DFT results

* AgBa3N (P6_3/mmc): PET-OMAD-S (machine-learned potential) atomic volume 33.7 Å^3/atom
* PdAgCuIn (P3m1): PET-OMat-S (machine-learned potential) atomic volume 17.3 Å^3/atom
* alpha-lead fluoride (Pnma): DFT (PBE) atomic volume 16.9 Å^3/atom [experimental value: volume = 15.91 Å³/atom (diffraction)]
* NiAs-type chromium(II) selenide (P6_3/mmc): CHGNet 0.3.0 (machine-learned potential) (remark: not the ground state) atomic volume 19.3 Å^3/atom [experimental value: volume = 17.97 Å³/atom (diffraction)]
* ZnSiP2 (zinc silicon phosphide) (P3m1): DFT (PBEsol) atomic volume 18.9 Å^3/atom
* LaPt5 (P6/mmm): DFT (PBEsol) atomic volume 18.4 Å^3/atom [experimental value: volume = 18.42 Å³/atom (diffraction)]
* MgLiBi (F-43m): DFT (PBEsol) atomic volume 22.7 Å^3/atom
* Ti2RuCu (P4/mmm): MACE-MPA-0 (machine-learned potential) atomic volume 14.4 Å^3/atom
* ZrHf2Nb2N5 (Imm2): DFT (PBE) atomic volume 11.5 Å^3/atom
* ZrTaSi4 (Pm): MACE-MPA-0 (machine-learned potential) atomic volume 15.7 Å^3/atom
* Fe3NiP2 (Pmn2_1): PET-OMat-S (machine-learned potential) atomic volume 11.0 Å^3/atom
* zinc-blende cadmium selenide: DFT-LDA atomic volume 27.3 Å^3/atom [experimental value: CdSe (P63mc): volume = 28.05 Å³/atom (diffraction)]
* CoAl6 (C2/m): DFT (PBE) atomic volume 14.9 Å^3/atom
* ScInGa2N4 (P1): DFT (PBEsol) atomic volume 13.0 Å^3/atom
* Rb3NaMg4F12 (Im-3m): DFT (PBE) atomic volume 13.6 Å^3/atom
* CdSnAs2 (R-3m): PET-MAD-S 1.6 (machine-learned potential) atomic volume 22.7 Å^3/atom
* Al5BO (C2): DFT (PBEsol) atomic volume 17.8 Å^3/atom
* PtNiGe2 (Pmn2_1): DFT-LDA atomic volume 14.4 Å^3/atom
* ordered Hf0.5Zr0.5O2 (P2_1): DFT (PBE) atomic volume 11.9 Å^3/atom
* NaYSeS (Cm): DFT (PBEsol) atomic volume 23.5 Å^3/atom
* Li2PdIn (F-43m): CHGNet 0.3.0 (machine-learned potential) atomic volume 16.6 Å^3/atom
* Hf2CN (P4/mmm): MACE-MPA-0 (machine-learned potential) atomic volume 11.9 Å^3/atom
* NaLiTi4O8 (F-43m): AM05 atomic volume 11.0 Å^3/atom
* MnP-type WP (Pnma): PET-MAD-S 1.6 (machine-learned potential) atomic volume 14.5 Å^3/atom [experimental value: volume = 14.39 Å³/atom (diffraction)]
* MoW2O9 (P-3m1): MACE-MPA-0 (machine-learned potential) atomic volume 14.4 Å^3/atom
* MgCdZn2S4 (P3m1): PET-MAD-S 1.6 (machine-learned potential) atomic volume 21.8 Å^3/atom
* Ru2B3 (P6_3/mmc): DFT (PBEsol) atomic volume 9.2 Å^3/atom [experimental value: volume = 9.36 Å³/atom (diffraction)]
* NaZnH3 (Pm-3m): WC atomic volume 9.7 Å^3/atom
* WGeSi (Cm): r2SCAN meta-GGA atomic volume 14.2 Å^3/atom
* ScInNb2S4Se4 (Cm): rev-vdW-DF2 atomic volume 22.9 Å^3/atom
* 2H-MoTe2 (P63/mmc): r2SCAN+rVV10 atomic volume 25.7 Å^3/atom [experimental value: volume = 24.96 Å³/atom (diffraction)]
* WMoSe3Te (C2/m): rev-vdW-DF2 atomic volume 21.8 Å^3/atom